First-principles data

Calculations on orthorhombic Ta$_{2}$Ru$_{2}$CN$_{3}$ (space group Pmm2) with OFR2 (remark: doubtful: it includes the strain energy of another functional's geometry) yield a formation energy from the elements of -0.40 eV atom⁻¹.
Calculations on CaInFeF6 (space group P3m1) with r²SCAN+rVV10 yield an atomic volume of 13.2 A^3/atom.
Calculations on rhombohedral TlPF$_{6}$ (space group R$\bar{3}$) with DD-RSH-CAM yield a calculated band-gap energy of 9.63 eV.
With PBEsol, we obtain for rhombohedral CsAg$_{2}$RhF$_{6}$ (space group R$\bar{3}$) (uniaxial strain ε = +0.8% along [11$\bar{2}$0]) an atomic volume of 17.4 A^3/atom.
Calculations on Ca3As2P (space group P-62m) (-1.5% uniaxial strain along [0001]) with PBEsol yield an atomic volume of 24.5 A^3/atom.
Calculations on triclinic ordered CdS$_{0.2}$Te$_{0.4}$Se$_{0.4}$ (space group P1) with r²SCAN yield a formation energy from the elements of -0.68 eV atom⁻¹.
With HSE06, we obtain for tetragonal YScZr (space group I4mm) a calculated band-gap energy of 0.00 eV.
With TASK, we obtain for rhombohedral ordered In$_{0.125}$Ga$_{0.375}$Al$_{0.5}$P (space group R3m) a calculated minimum direct band gap of 2.351 eV.
Calculations on monoclinic ordered CuAlS$_{1.5}$Te$_{0.5}$ (space group C2) ((100) biaxial strain, ε = +1.5%) with PBEsol yield an atomic volume of 20.2 A^3/atom.
Calculations on tetragonal MgS (space group P4$_{2}$/mnm) with BEEF-vdW yield a calculated band-gap energy of 3.55 eV.
With GFN1-xTB (tight binding), we obtain for tetragonal Ga$_{4}$Al$_{2}$P$_{3}$As$_{3}$ (space group P$\bar{4}$m2) (uniaxial strain ε = +3% along [100]) an E(ε) − E(0) of 5.082 meV atom⁻¹ and an applied uniaxial stress (σ > 0 for tension) of 2.420 GPa.
With r²SCAN+rVV10, we obtain for VNi2Si3 (space group P-4m2) a formation energy from the elements of -0.35 eV atom⁻¹.
Calculations on orthorhombic LiSb$_{3}$O$_{4}$Cl$_{2}$ (space group Amm2) with r²SCAN yield an electron effective mass m* of 0.57 m₀.
With r²SCAN, we obtain for trigonal Mg$_{2}$GeO$_{4}$ (space group P$\bar{3}$m1) a mass density of 4.001 g/cm^3, an avg. NN distance r$_{NN}$ of 1.848 Å, an a of 5.994 Å, a lattice constant c of 4.941 Å and an avg. distance from Ge to its 4 NNs of 1.767 Å. In the lab, Mg2GeO4 (olivine, Pnma) shows a density of 4.04 g/cm³.
Calculations on hexagonal ScAlGe (space group P$\bar{6}$2m) with PET-OMat-S (machine-learned potential) (remark: without LO-TO splitting) yield a highest phonon wavenumber at q = 0 (without LO–TO splitting) of 288 cm^-1.
Calculations on cubic CaPdAg$_{4}$ (space group F$\bar{4}$3m) with OFR2 yield a formation energy from the elements of -0.17 eV atom⁻¹.
Calculations on 1T-TaS$_{2}$ (space group P$\bar{3}$m1) ((0001) biaxial strain, ε = -1.2%) with r²SCAN+D3(BJ) (remark: without LO-TO splitting) yield a highest phonon wavenumber at q = 0 (without LO–TO splitting) of 386 cm^-1. In experiments on unstrained TaS2 (2H, P63/mmc), the highest zone-centre phonon is 404 cm⁻¹ (single crystal, 300 K, Raman spectroscopy).
With r²SCAN, we obtain for rhombohedral TaZrC$_{2}$ (space group R3m) a resistivity–mean free path product in the basal plane of 10.49 10⁻¹⁶ Ω m² and a ρ × λ parallel to the c axis of 18.95 10⁻¹⁶ Ω m².
Calculations on cubic Nb$_{3}$Te (space group Pm$\bar{3}$n) with r²SCAN (remark: without LO-TO splitting) yield a highest phonon wavenumber at q = 0 (without LO–TO splitting) of 267 cm^-1.
Calculations on Mn3Pt (space group R-3m) with r²SCAN yield a net magnetic moment μ of 2.70 μ_B/atom.
With PET-MAD-S 1.6 (machine-learned potential), we obtain for tetragonal AgGa$_{3}$As$_{2}$Se$_{2}$ (space group P$\bar{4}$m2) a formation energy from the elements of -0.48 eV atom⁻¹.
Calculations on hexagonal ZnO (space group P6$_{3}$mc) with MACE-MPA-0 (machine-learned potential) yield a lowest q = 0 optical phonon frequency ν$_{opt}$ (minus sign if imaginary) of 66.41 cm^-1.
With AM05, we obtain for MgMoN2 (space group P63/mmc) (-1.5% biaxial strain in the (10-10) plane) a calculated minimum direct band gap of 1.512 eV.
With optB86b-vdW, we obtain for cubic CmPd$_{2}$ (space group Fd$\bar{3}$m) (remark: not the ground state) a mean density of states in a window of roughly ±0.2 eV centred on E$_{F}$ of 0.407 states/eV per atom, a spin polarization P close to the Fermi level of 6.01 % and a highest spin moment of any atom of 6.709 Bohr magnetons.